## MoGaGe (space group P3212), slab: large
DFT (r2SCAN) results
r²SCAN adsorption energy of C: 2.23 eV

## LiMgAl3Si9O24 (space group R3)
DFT (r2SCAN) results
volumetric mass density: 1.86 g/cm^3
energy above the convex hull of competing phases: 103 meV/atom
cohesive energy Ec: 6.24 eV atom⁻¹

## monoclinic Pd6Sn5 (space group No. 15)
DFT (r2SCAN) results
mean atomic volume: 19.4 Å³ per atom

## monoclinic Cd2In2Se5 (space group No. 5)
r2SCAN+rVV10 results
volumetric mass density: 5.50 g/cm^3
energy above the convex hull of competing phases: 14 meV/atom
cohesive energy Ec: 3.09 eV atom⁻¹

## face-centered cubic Zr
DFT (r2SCAN) results
theoretical E_gap: 0.00 eV
experiment: Zr (hexagonal, P63/mmc): band gap 0 eV (a metal, no gap)

## rhombohedral GaS (space group No. 166)
hybrid DFT (HSE06) results
theoretical minimum direct energy gap: 2.58 eV
experiment: GaS (3-layer polytype, R-3m): band gap 2.55 eV (film, room-temperature photoluminescence)

## orthorhombic DyRuSi2 (space group No. 63)
DFT (PBEsol) results
G: 71 GPa
tensile modulus: 182 GPa

## orthorhombic CoNi2V(010) slab (space group No. 63)
DFT (r2SCAN) results
work function φ: 4.87 eV

## monoclinic Ca2Ir3Ni3Sr (space group No. 3)
DFT (r2SCAN) results
G: 58 GPa
tensile modulus: 151 GPa

## monoclinic Ag2CsPaTe4 (space group No. 12), elements: metals
DFT (r2SCAN) results
remark: another defect is cheaper
lowest formation energy of an AB + BA antisite defect pair: 2.44 eV

## Mg2Cu3Si (space group P4132), slab: large
DFT (r2SCAN) results
r²SCAN adsorption energy of H: -0.54 eV

## trigonal Ba5Sb4Te3 (space group No. 164)
DFT (PBEsol) results
K0: 34 GPa

## monoclinic CuGe4Ni7 (space group No. 6)
DFT (r2SCAN) results
magnetic moment per atom: 0.00 Bohr magnetons per atom

## In2GaAlP4 (space group P-42c)
DD-RSH-CAM with spin-orbit coupling results
offset of the lowest direct gap above the band gap calculated with DD-RSH-CAM: 0.00 eV

## rhombohedral Ba2PdSi (space group No. 160)
r2SCAN+rVV10 results
mean atomic volume: 37.2 Å³ per atom

## hexagonal H2LaOsSi(10-12) slab (space group No. 194)
DFT (PBEsol) results
specific surface energy: 1.23 J m⁻²

## monoclinic BiCs4F12Pb2Tl(100) slab (space group No. 11)
DFT (r2SCAN) results
ionisation potential from a semi-local functional: 4.75 eV
χ (semilocal DFT): 2.00 eV

## monoclinic InN11P6 (space group No. 12)
DD-r2SCANH with spin-orbit coupling results
theoretical E_gap: 3.80 eV

## monoclinic Li2MgSiTe4 (space group No. 7)
DFT (r2SCAN) results
mean atomic volume: 30.9 Å³ per atom

## hexagonal Eu3F7 (space group No. 176)
hybrid DFT (HSE06) results
theoretical E_gap: 0.00 eV

## orthorhombic GeMgNiO4 (space group No. 74)
r2SCAN+U results
mean atomic volume: 10.0 Å³ per atom

## tetragonal BCaIr (space group No. 131)
DFT (PBEsol) results
G: 28 GPa
tensile modulus: 76 GPa

## Ti9C4O2 (space group P-3c1), (10-12) surface
DFT (r2SCAN) results
specific surface energy: 2.16 J m⁻²

## PbInF7 (space group Pmmn)
HSE06+D3 results
theoretical minimum direct energy gap: 4.77 eV
bandgap calculated with spin–orbit coupling (SOC): 4.76 eV
volumetric mass density: 4.02 g/cm^3
energy above the convex hull of competing phases: 69 meV/atom